First-principles data

r2SCAN+D3(BJ)-ATM predicts that SbSeCl (Cmc21) has a V/N of 28.3 A^3/atom.
DFT-r2SCAN predicts that ordered Ga0.5Al0.5As0.5Sb0.5 (Pmm2) has a V/N of 26.0 A^3/atom.
DFT-r2SCAN predicts that AgInAl3 (I4mm) has a V/N of 19.6 A^3/atom.
r2SCAN-L gives In3AlN3Sb (Cm) a V/N of 17.8 A^3/atom.
DFT-r2SCAN gives BaZnGe (P6_3/mmc) a V/N of 27.6 A^3/atom. Experimentally, it has a volume of 27.68 Å³/atom (diffraction).
PET-OMat-S (machine-learned potential) predicts that MgCd2O3 (P-3m1) (biaxially strained by +0.75% in the (0001) plane) has a V/N of 12.4 A^3/atom.
DFT-r2SCAN gives WC-type NbN (P-6m2) (-3% biaxial strain in the (10-10) plane) a V/N of 10.4 A^3/atom. Measurements on unstrained NbN (P-6m2) find a volume of 10.44 Å³/atom (diffraction).
DFT-PBEsol gives FeGeF6 (R-3) a V/N of 12.4 A^3/atom.
DFT-r2SCAN gives CaHgI2 (R-3m) (biaxially strained by +3% in the (11-20) plane) a V/N of 45.6 A^3/atom.
PET-OMat-S (machine-learned potential) gives ordered Cd0.6Zn0.4Se0.4Te0.6 (Imm2) (biaxially strained by +2% in the (010) plane) a V/N of 31.6 A^3/atom.
optB86b-vdW predicts that BaPdCdGa (R3m) (+1% [0001] uniaxial strain) has a V/N of 26.1 A^3/atom.
DFT-r2SCAN gives ordered RbAuSe0.25S0.75 (Imm2) a V/N of 30.9 A^3/atom.